Within PBEsol, InTlLi$_{2}$ (space group No. 225) is found to have a mean atomic volume of 19 Å^3/atom.
HgBr$_{2}$ (space group No. 60) was studied in r2SCAN+rVV10, where its mean atomic volume equals 32 Å^3/atom. In the lab, HgBr2 (Cmc21) shows a volume of 32.73 Å³/atom (diffraction).
BeCoNb$_{4}$ (space group No. 97) was studied in r2SCAN, where its mean atomic volume equals 15 Å^3/atom.
Dion–Jacobson Nb$_{3}$Ca$_{2}$RbO$_{10}$ was studied in r2SCAN, where its mean atomic volume equals 14 Å^3/atom. Measurements on it find a volume of 13.88 Å³/atom (298 K, diffraction).
PtPdCsSe$_{3}$ (space group No. 12) was studied in r2SCAN+rVV10, where its mean atomic volume equals 28 Å^3/atom.
Within r2SCAN, YPdSn (space group Pnma) is found to have a mean atomic volume of 22 Å^3/atom.
Within r2SCAN, Li2BeSi (space group F-43m) is found to have a mean atomic volume of 12 Å^3/atom.
Within r2SCAN+rVV10, ordered Hg$_{0.25}$Cd$_{0.75}$S (space group No. 12) is found to have a mean atomic volume of 24 Å^3/atom.
NiMgLiGe (space group No. 216) was studied in r2SCAN, where its mean atomic volume equals 13 Å^3/atom.
211 MAX phase AlZr$_{2}$C was studied in r2SCAN+rVV10, where its mean atomic volume equals 17 Å^3/atom.
TaSb2 (space group C2/m) was studied in PBE, where its mean atomic volume equals 23 Å^3/atom.
PtTh$_{2}$Ge$_{2}$ (space group No. 194) was studied in r2SCAN, where its mean atomic volume equals 25 Å^3/atom.
Pb2(SeO3)F2 (space group Cm) was studied in r2SCAN+rVV10, where its mean atomic volume equals 16 Å^3/atom.
HfAl$_{2}$MgN$_{4}$ (space group No. 166) was studied in r2SCAN, where its mean atomic volume equals 11 Å^3/atom.
Within r2SCAN, ZrO$_{2}$ (space group No. 137) is found to have a mean atomic volume of 11 Å^3/atom. In the lab, it shows a volume of 11.16 Å³/atom (diffraction).
LiC (space group R-3m) was studied in r2SCAN, where its mean atomic volume equals 9 Å^3/atom. In the lab, LiC (Immm) shows a volume of 11.99 Å³/atom (diffraction).